Calculations on a (0 1 0) slab of La2CoAg [P2_1/m] (thickness t = 8.9 Å) with MS-B86bl (remark: doubtful: it includes the strain energy of another functional's geometry) yield a γ_surf of 0.7 J/m2.
With r2SCAN+D3(BJ), we obtain for Y2Cu2O5 [C2/m] a V/N of 12 A^3/atom. Experimentally, Y2Cu2O5 (Pna21) has a volume of 13.14 Å³/atom (diffraction).
With DFT (r2SCAN), we obtain for a Pb dopant on a Ga site (Pb_{Ga}) (site 1 of 2) in InGa2Al2Sb5 [Cm] (1 out of 6) (remark: doubtful) a ΔE_sub of 1.1 eV.
Calculations on Co13Ga3 [Amm2] with DFT (r2SCAN) yield a N(E) within ~0.4 eV of EF of 0.683 states/eV per atom, an electron spin polarization in an energy window around EF of -56.38 % and a largest local spin magnetic moment μ_spin of 1.807 μ_B.